r2SCAN predicts that RuNiGe [#129] has a mean atomic volume of 13 Å3/atom. MACE-MPA-0 (machine-learned potential) predicts that In3BN3P [P3m1] has a mean atomic volume of 15 Å3/atom. TM gives RuCu [#129] (remark: doubtful: the cell isn't fully relaxed) a mean atomic volume of 13 Å3/atom. MACE-MPA-0 (machine-learned potential) gives LaBiO2S [#11] a mean atomic volume of 21 Å3/atom. r2SCAN predicts that SnSiC [#164] has a mean atomic volume of 18 Å3/atom. r2SCAN+D3(BJ)-ATM+SOC gives In5AlP4Sb2 [#156] (+0.75% uniaxial strain along [1-100]) a mean atomic volume of 28 Å3/atom. MS1 gives WAl [#129] a mean atomic volume of 15 Å3/atom. PET-OMAD-S (machine-learned potential) gives cesium hexaiodoplatinate(IV) [#225] a mean atomic volume of 40 Å3/atom. Measurements on it find a volume of 38.59 Å³/atom (diffraction). PBEsol predicts that ordered PbS0.8Se0.2 [#12] has a mean atomic volume of 26 Å3/atom. N12 predicts that AuGa [P-6m2] has a mean atomic volume of 19 Å3/atom. Measurements on AuGa (Pnma) find a volume of 17.14 Å³/atom (diffraction). PBEsol gives ordered BaSe0.5Te0.5 [#123] a mean atomic volume of 39 Å3/atom. r2SCAN predicts that HgCu2SiS2Se2 [#42] has a mean atomic volume of 21 Å3/atom.